Simulation summary

| Crystal | Symmetry | Case | experimental value | Theory | Remark | Result |
|---|---|---|---|---|---|---|
| Ca2CoAg | P4/mmm | ε_biax = -2% in the (001) plane | - | MACE-MPA-0 (machine-learned potential) | - | energy relative to the unstrained cell 3.703 meV/atom; mean in-plane stress, positive in tension -1.331 GPa |
| Sn2HgSeTe2 | P-3m1 | ε_biax = -0.5% in the (0001) plane | - | DFT (PBE) | - | density of states within about 0.2 eV of the Fermi level 0.391 states/eV per atom; mean in-plane stress, positive in tension -0.261 GPa |
| La2Cl3Br3 | Pm | strained +3.6% in shear between [010] and [001] | - | DFT (PBEsol) | - | mean distance to the nearest neighbour 2.941 Å; shortest distance from Br to its first shell of neighbours 3.020 Å; longest distance from Br to its first shell of neighbours 3.693 Å |
| Mo2S2SeTe | P3m1 | uniaxial [11-20] strain of -1% | - | DFT-LDA | - | calculated band gap 0.36 eV |
| InAlPSb | P3m1 | ε_biax = +1.5% in the (11-20) plane | - | DFT (PBEsol) | - | lowest optical phonon at the zone centre (negative if imaginary) 48.76 cm⁻¹ |
| BiScSeTe2 | - | sheet, +4.8% uniaxial strain along a shortest lattice vector | - | CHGNet 0.3.0 (machine-learned potential) | - | energy relative to the unstrained cell 4.035 meV/atom; uniaxial stress, positive in tension 0.944 N/m |
| fluorite-type lanthanum dihydride | - | - | volume 15.00 Å³/atom (diffraction) | MS2 | - | volume 14.9 Å³ per atom |
| Al3PAs2 | P3m1 | - | - | DFT (PBE) | - | formation energy -0.53 eV per atom |
| zinc silicon nitride | R3m | - | - | DFT (PBE) | - | bulk modulus 168 GPa |
| potassium metaarsenate | Fd-3m | under an applied pressure of 4 GPa | KAsO3 (P21/c) at ambient pressure: volume 17.18 Å³/atom (100 K, diffraction) | PET-OMat-S (machine-learned potential) | - | volume 12.3 Å³ per atom |
| Bi2FeAlO6 | C2/m | under an applied pressure of 4 GPa | - | DFT (PBEsol) | doubtful | largest spin moment on one atom 2.192 μB |
| In2NSb | R3m | uniaxial [11-20] strain of -0.75% | - | DFT (r2SCAN) | - | density of states within about 0.2 eV of the Fermi level 0.294 states/eV per atom; energy relative to the unstrained cell 0.208 meV/atom; uniaxial stress, positive in tension -0.398 GPa |
| CdZnSe2 | P3m1 | - | - | DFT (PBEsol) | - | volume 25.2 Å³ per atom |
| 4H diamond (carbon) | P63/mmc | uniaxial [0001] strain of +1.6% | unstrained C (Fd-3m): volume 5.67 Å³/atom (323 K, diffraction) | DFT (PBEsol) | - | volume 5.7 Å³ per atom |
| aluminum phosphide | P-6m2 | under an applied pressure of 2 GPa | - | PET-OMat-S (machine-learned potential) | doubtful: it includes the strain energy of another functional's geometry | enthalpy relative to the P63/mmc structure -139.7 meV/atom |
| CoCuAl2 | P4/mmm | - | - | LAK | - | density of states within about 0.2 eV of the Fermi level 0.347 states/eV per atom; mean Fermi velocity 5.842 10⁵ m/s; spin polarisation near the Fermi level -29.51 %; largest spin moment on one atom 0.937 μB |
| nickel monosilicide | P63/mmc | wurtzite-type initial configuration | NiSi (Pnma): band gap 0 eV (metallic, no gap) | DFT (PBE) | - | calculated band gap 0.00 eV |
| 2H-tin disulfide | - | +1.6% biaxial strain in (0001), no Poisson relaxation | unstrained SnS2 (P-3m1): static permittivity 17.8 (in the basal plane, infrared reflectivity) | PBE+D3(BJ) | - | static dielectric constant 15.8 |
| delafossite CuAlO2 | R-3m | +1.6% biaxial strain in the (0001) plane | - | DFT (PBEsol) | - | mean electron effective mass 0.68 electron masses |
| Bi5SbSe4Te5 | P3m1 | - | - | GFN1-xTB (tight binding) | - | volume 28.2 Å³ per atom |
| hexagonal perovskite rubidium nickel chloride | - | -3% biaxial strain in (0001), no Poisson relaxation | - | DFT (PBEsol) | without LO-TO splitting | highest zone-center phonon frequency 305 cm⁻¹ |
| NaBiSn2O6 | P4mm | - | - | mBJ | - | calculated band gap 2.74 eV |
| Heusler MgNi2In | Fm-3m | +1.5% biaxial strain in the (001) plane | - | DFT (r2SCAN) | doubtful: it includes the strain energy of another functional's geometry | energy relative to the unstrained cell 3.798 meV/atom |
| BO2N | - | 2D slab, uniaxial strain ε_yy = +0.5%, y in-plane and ⊥ shortest lattice vector | - | DFT (PBEsol) | - | transverse strain in the plane 0.001 % |